{"compound": "wurtzite ZnO", "space_group": "P63mc", "measured": "volume = 11.90 Å³/atom (293 K, diffraction)", "method": "DFT-HSE06", "V/N [Å³/atom]": 11.9}
{"compound": "CuZr2", "space_group": "C2/m", "system": "at 5 GPa", "measured": "CuZr2 (I4/mmm) at ambient pressure: volume = 19.33 Å³/atom (diffraction)", "method": "PET-MAD-S 1.6 (machine-learned potential)", "V/N [Å³/atom]": 18.5}
{"compound": "tetragonal ordered Ge0.5Si0.5C", "space_group": "P-4m2", "method": "GFN1-xTB (tight binding)", "V/N [Å³/atom]": 11.8}
{"compound": "monoclinic Sr2MgTeO6", "space_group": "C2/m", "method": "DFT-r2SCAN", "V/N [Å³/atom]": 12.4}
{"compound": "rhombohedral yttrium orthoaluminate", "space_group": "R-3c", "system": "-1.2% (0001) biaxial strain", "measured": "unstrained YAlO3 (P63/mmc): volume = 12.34 Å³/atom (diffraction)", "method": "PET-MAD-S 1.6 (machine-learned potential)", "V/N [Å³/atom]": 9.9}
{"compound": "monoclinic BaAg2SnS2Te2", "space_group": "C2", "method": "DFT-PBEsol", "V/N [Å³/atom]": 28.2}
{"compound": "rhombohedral cesium hexachloroantimonate", "space_group": "R-3", "method": "DFT (LDA)", "V/N [Å³/atom]": 26.6}
{"compound": "tetragonal PtPd2In3", "space_group": "P4/mmm", "method": "DFT-PBEsol", "V/N [Å³/atom]": 17.2}